Q: What does PBEsol give for hexagonal GaTaC₂ [P6₃mc]?
A: The electron effective mass m* is 0.41 m0.

Task: estimate the PBEsol result for monoclinic CoGe (ε_biax = -2.4% in the (001) plane).
Answer: near-Fermi-level density of states (DOS, window half-width ≈ 0.2 eV) 0.533 states/eV per atom and mean in-plane stress (negative in compression) -8.297 GPa

Q: What does PBE+D3 give for anatase-type SnO₂ [I4₁/amd]?
A: The average high-frequency dielectric constant is 4.316 and the isotropically averaged refractive index n(λ → ∞) is 2.078.
Experimentally, SnO2 (P42/mnm) has a refractive index of 2 (at 589 nm). Experimentally, SnO2 (rutile, P42/mnm) has an electronic permittivity of 3.9.

Task: estimate the PW91 result for monoclinic ZrGeSi₂O₈ [C2] (remark: doubtful).
Answer: hole effective mass (harmonic mean over directions) 3.040 m0

Q: What does PBE give for rhombohedral Hf₅C₂N₃ [R3̄m] (ε_biax = +1.2% in the (0001) plane)?
A: The cell volume per atom is 12.2 Å³/atom.

Q: What does LDA give for InGa2AlSe6 [R3] (-3% uniaxial strain along [0001])?
A: The energy difference ΔE with respect to the unstrained lattice is 6.111 meV/atom and the axial stress under uniaxial loading (tensile positive) is -2.932 GPa.

Task: estimate the SevenNet-0 (machine-learned potential) result for hexagonal Zr₄ZnGeC₂ [P6̄m2] (remark: without LO-TO splitting).
Answer: top zone-centre optical mode 486 cm⁻¹

Task: estimate the PBE result for trigonal ordered Ga₀.₅Al₀.₅N [P3m1] (remark: doubtful: it includes the strain energy of another functional's geometry).
Answer: E_f -0.92 eV per atom

Task: estimate the PET-OMat-S+D3(BJ) (machine-learned potential) result for hexagonal HfSiC₂ [P6₃mc].
Answer: arithmetic mean of the Voigt and Reuss shear moduli 45.43 GPa, E_Hill 124.7 GPa, elastic stiffness constant C11 264.3 GPa, elastic stiffness constant C12 93.26 GPa, elastic stiffness constant C13 125.8 GPa and elastic stiffness constant C33 252.7 GPa

Q: What does HSE06 give for LT-TiPtGe (ε_biax = -0.8% in the (001) plane)?
A: The theoretical lowest direct band-gap energy E_dir is 2.618 eV.

Q: What does PBEsol give for ZnTe [P63mc] (-0.5% uniaxial strain along [0001])?
A: The lattice parameter a is 4.280 Å, the length of lattice vector c is 13.95 Å, the mass density is 5.793 g/cm3, the average nearest-neighbour interatomic distance is 2.615 Å, the min. Zn–1NN distance is 2.611 Å and the largest Zn–ligand distance in the first coordination shell is 2.624 Å.
Experimentally, unstrained ZnTe (F-43m) has a density of 5.636 g/cm³ (300 K).

Task: estimate the r2SCAN result for monoclinic ordered Na₀.₅Li₀.₅BiHf₂O₆ [Pm].
Answer: mean bond length between the Bi site and its 8 nearest neighbours 2.520 Å

Q: What does PBE give for tetragonal Hf₂Cd [I4/mmm]?
A: The near-Fermi-level density of states (DOS, window half-width ≈ 0.2 eV) is 0.644 states/eV per atom, the Fermi-surface average of vF is 3.479 10⁵ m/s, the ωp (basal plane) is 3.785 eV, the directionally averaged resistivity–mean free path product is 16.73 10⁻¹⁶ Ω m², the product of resistivity and electron mean free path in the ab plane is 14.68 10⁻¹⁶ Ω m² and the bulk resistivity × MFP, c direction is 23.22 10⁻¹⁶ Ω m².

Task: estimate the optB88-vdW result for TiMo3Se8 [P-6m2].
Answer: E_f -0.74 eV per atom

Task: estimate the LDA result for Sr2CdTeS6 [I4/m].
Answer: near-Fermi-level density of states (DOS, window half-width ≈ 0.2 eV) 0.174 states/eV per atom

Task: estimate the PBE result for orthorhombic KLaTi₂O₆ [Amm2] (remark: doubtful: it includes the strain energy of another functional's geometry).
Answer: E_f -3.02 eV per atom

Q: What does PET-MAD-S 1.6 (machine-learned potential) give for tetragonal YSc₄GaN₆ [P4mm] (at 9 gigapascals)?
A: The cell volume per atom is 11.2 Å³/atom.

Q: What does vdW-DF-C09 give for orthorhombic FeCoPtNi [Pmm2] (uniaxially strained by -1.6% along [010])?
A: The total magnetic moment per atom is 1.36 μB/atom.
Experiment gives unstrained FeCoPtNi (alloy, Fm-3m) a saturation moment per atom of 1.452 μB (50 K, isothermal magnetization).

Q: What does PBEsol give for rhombohedral NbGe₂Sb [R3m] (using the VGe₂Sb cell parameters)?
A: The near-Fermi-level density of states (DOS, window half-width ≈ 0.2 eV) is 0.488 states/eV per atom and the Fermi-surface average of vF is 3.842 10⁵ m/s.

Task: estimate the PBEsol result for Nb2VRu3Si3 [Amm2].
Answer: mass density 8.173 g/cm3, average nearest-neighbour interatomic distance 2.474 Å, lattice parameter a 3.684 Å, b lattice parameter 10.85 Å, length of lattice vector c 6.344 Å and mean bond length between the Nb site and its 11 nearest neighbours 2.789 Å

Task: estimate the PBE result for tetragonal ordered Hf₀.₅Zr₀.₅O₂ [P4̄m2] (remark: without LO-TO splitting).
Answer: top zone-centre optical mode 637 cm⁻¹

Q: What does PBE give for GeSi3O8 [C2/m] (+2% uniaxial strain along [001], other dimensions held)?
A: The electron effective mass m* is 0.41 m0.

Task: estimate the r2SCAN+rVV10 result for orthorhombic FeCoB₂ [Pmn2₁] (ε_biax = +3% in the (001) plane).
Answer: near-Fermi-level density of states (DOS, window half-width ≈ 0.2 eV) 0.438 states/eV per atom, spin polarisation near the Fermi level -49.57 % and largest atomic spin magnetic moment 1.835 μ_B

Task: estimate the r2SCAN+rVV10 result for W3Mo4 [R3m].
Answer: near-Fermi-level density of states (DOS, window half-width ≈ 0.2 eV) 0.705 states/eV per atom

Task: estimate the r2SCAN result for trigonal In₂AlP₂As [P3m1] (at 2 gigapascals).
Answer: theoretical lowest direct band-gap energy E_dir 1.613 eV

Q: What does HSE06 give for skutterudite NiSb₃?
A: The theoretical electronic band gap is 0.00 eV.

Task: estimate the PBEsol result for hexagonal Hf₃P₂S₃ [P6̄2m].
Answer: cell volume per atom 18.7 Å³/atom

Task: estimate the r2SCAN result for hexagonal TiWAl [P6̄m2].
Answer: DOS at EF 0.399 states/eV per atom and Fermi-surface average of vF 5.310 10⁵ m/s

Task: estimate the PBEsol+D3(BJ) result for cubic perovskite KZnF3 [Pm-3m].
Answer: cell volume per atom 13.0 Å³/atom
In the lab, it shows a volume of 13.29 Å³/atom (diffraction).

Task: estimate the PBE result for rock-salt ScSb (remark: without LO-TO splitting).
Answer: top zone-centre optical mode 207 cm⁻¹

Task: estimate the optB88-vdW result for Cs2AgBiCl6 double perovskite [Fm-3m].
Answer: min. optical phonon freq. at Γ (imag. as negative) -31.16 cm⁻¹

Task: estimate the r2SCAN result for orthorhombic ordered Ge₀.₅Si₀.₅O₂ [Cmmm].
Answer: theoretical lowest direct band-gap energy E_dir 3.969 eV